Calculated properties

Ta2TiSi3C6 (P3m1), +1% biaxial strain in the (11-20) plane / HSEsol / volume per atom 12.0 Å3/atom
CoIr5Ta2 (Amm2, no. 38) / PET-OMat-S (machine-learned potential) / volume per atom 14.7 Å3/atom
Zn2CdSeTe2 (P3m1, no. 156) / DFT-HSE06 / volume per atom 29.0 Å3/atom
Ag7PrO12 (Im-3, no. 204), under uniaxial strain of +2.25% in the [110] direction / DFT-PBEsol / volume per atom 12.0 Å3/atom
Rh2YMgGe2 (P-3m1, no. 164) / DFT-PBEsol / volume per atom 17.1 Å3/atom
MnCuZn6 (P4/mmm), +3% biaxial strain in the (001) plane / DFT-PBEsol / volume per atom 13.4 Å3/atom
CuZn2La2 (C2/m, no. 12) / PET-OMat-S (machine-learned potential) / volume per atom 23.6 Å3/atom
CuAg5O2Te (P4/mmm, no. 123) / DFT-r2SCAN (remark: doubtful: it relaxed to a cell whose proportions differ from the given one's by over 8%) / volume per atom 19.7 Å3/atom
Sn2Cu2AuNi3 (Amm2, no. 38) / DFT-PBEsol / volume per atom 13.9 Å3/atom
bcc Al, at 5 GPa / SCAN / volume per atom 15.8 Å3/atom; vs experiment: Al (Fm-3m) at ambient pressure: volume 16.41 Å³/atom (diffraction)
Fe3As2O8 (P-1, no. 2), (001) in-plane biaxial strain of +2% / DFT-HSE06 / volume per atom 13.1 Å3/atom
AlTl2Mn5 (I4/mmm, no. 139) / DFT-PBEsol (remark: not the ground state) / volume per atom 14.4 Å3/atom
Ni2PtGe4 (R-3m, no. 166), (0001) in-plane biaxial strain of -2.4% / DFT-HSE06 / volume per atom 14.7 Å3/atom
La3LuSc2O9 (P3m1), -3% biaxial strain in the (0001) plane / DFT-HSE06 / volume per atom 13.6 Å3/atom
ZrHf3O8 (R-3m, no. 166), at 5 GPa / DFT-PBEsol / volume per atom 10.4 Å3/atom
AuYOS (Cmme, no. 67) / DFT-r2SCAN / volume per atom 17.6 Å3/atom
MgAg2SiTe4 (I-4, no. 82) / DFT-HSE06 / volume per atom 31.3 Å3/atom
InCuSc2O5 (P3m1, no. 156) / rev-vdW-DF2 / volume per atom 12.4 Å3/atom
Ga5RuU (P4/mmm, no. 123), under uniaxial strain of +2.4% in the [001] direction / DFT-PBEsol / volume per atom 17.6 Å3/atom
Nb4SrBaO12 (P2/m, no. 10) / PET-OMat-S (machine-learned potential) / volume per atom 14.3 Å3/atom
Bi2MnSr3O9 (P-3m1, no. 164) / CHGNet 0.3.0 (machine-learned potential) / volume per atom 14.8 Å3/atom
GaMn6Ge (P4/mmm, no. 123), (100) in-plane biaxial strain of -2% / DFT-HSE06 (remark: doubtful) / volume per atom 15.9 Å3/atom
COS (R3m, no. 160) / r2SCAN+D3(BJ) / volume per atom 20.8 Å3/atom
alpha-TiCl3 / r2SCAN+rVV10 / volume per atom 22.4 Å3/atom; vs experiment: volume 24.04 Å³/atom (diffraction)